Computed values

formula	space group	system	method	theoretical min. direct gap [eV]	measured
Mg2Cd3SeTe4	Cm	+3% uniaxial strain along [010], other dimensions held	PBE0@PBE	2.403	-
cubic zinc(II) selenide	-	+1% biaxial strain in the (111) plane	HSE06@PBE	1.992	unstrained ZnSe (cubic, F-43m): band gap = 2.8 eV
AlB₃N₄	Imm2	at 4 GPa	PBE0	4.628	-
zinc metasilicate (ZnSiO₃)	Cm	+2% uniaxial strain along [001]	HSE06+D3(BJ)	2.885	-
rhombohedral silver bismuth selenide	R3̄m	-	HSE06@PBE	1.264	-
ordered CuIn₀.₅Ga₀.₅O₂	Pnnm	-1% biaxial strain in the (100) plane	PBE	0.579	-
paraelectric LN	-	at 3 GPa	HSE06@PBE	4.647	LiNbO3 (R3c) at ambient pressure: smallest direct gap = 4.12 eV (optical absorption)
NaBeSb	P6₃/mmc	-2.4% biaxial strain in the (0001) plane	HSE06@PBE	2.012	-
ordered InTe₀.₂₅Se₀.₅S₀.₂₅	P3m1	-	PBE+D3(BJ)	0.170	-
ordered Hf₀.₅Zr₀.₅O₂	R3̄m	-	TPSS	3.755	-
CsGeBrI2	P4/mmm	-	HSE06@PBE	0.854	-
YPaO4	I41/amd	+3% biaxial strain in the (001) plane	PBEsol	2.819	-